Compound & Symmetry & System & Functional & Remark & Result & experimental value \\
\hline
W$_{3}$Ru & Pm$\bar{3}$m, #221 & - & DFT-LDA & - & formation energy per atom 0.3 eV per atom & - \\
MoRuCo$_{2}$ & P4/mmm, #123 & fixed TaRuCo$_{2}$ cell & DFT (PBEsol) & - & min. optical phonon freq. at Γ (imag. as negative) 128.0 cm^-1 & - \\
rock-salt LiF & - & (111) biaxial strain, ε = -1% & DFT (PBEsol) & without LO-TO splitting & maximum zone-center phonon frequency (no LO-TO splitting) 329 cm^-1 & unstrained LiF (Fm-3m): highest zone-centre phonon = 305.2 cm⁻¹ \\
zinc-blende BeTe & - & ε = +1% along [111], all other strain components zero & DFT (PBEsol) & - & avg. NN distance r$_{NN}$ 2.433 Å; shortest Te nearest-neighbour distance 2.433 Å; distance from Te to its farthest first-shell neighbor 2.444 Å & - \\
TiHfCO & P4/mmm, #123 & fixed TiHfCN cell & DFT (PBEsol) & - & ab-plane ρ × λ 7.636 10⁻¹⁶ Ω m²; c-axis resistivity scaling figure of merit (ρ$_{0λ}$) 9.230 10⁻¹⁶ Ω m² & - \\
PtS & P42/mmc & +1% uniaxial strain along [001] & optB88-vdW & - & V/N 19 A^3/atom & unstrained PtS (P42/mmc): volume = 18.36 Å³/atom (diffraction) \\
Au$_{2}$BiSn & P$\bar{6}$m2, #187 & - & DFT (PBEsol) & without LO-TO splitting & maximum zone-center phonon frequency (no LO-TO splitting) 156 cm^-1 & - \\
Li$_{3}$Au & Fm$\bar{3}$m, #225 & uniaxial strain ∥ [001]: -3% & r2SCAN meta-GGA & - & V/N 15 A^3/atom & unstrained Li3Au (Fm-3m): volume = 15.64 Å³/atom (diffraction) \\
zinc-blende ZnSe & - & at 3 gigapascals & PET-OMAD-S (machine-learned potential) & - & V/N 21 A^3/atom & ZnSe (F-43m) at ambient pressure: volume = 22.76 Å³/atom (diffraction) \\
YScInN$_{3}$ & I4mm, #107 & - & HSEsol & - & computed band gap 1.6 eV & - \\
Ba$_{2}$CuO$_{2}$Cl & R$\bar{3}$m, #166 & uniaxial strain ∥ [0001]: +0.5% & DFT (PBEsol) & - & strain energy E$_{s}$ 0.054 meV/atom; tension-positive uniaxial stress 0.232 GPa & - \\
K2NiF4-type Sr$_{2}$TiO$_{4}$ & - & at 8 gigapascals & HSE06 hybrid DFT & - & computed band gap 3.6 eV & Sr2TiO4 (I4/mmm) at ambient pressure: band gap = 3.52 eV (powder, 295 K, diffuse reflectance) \\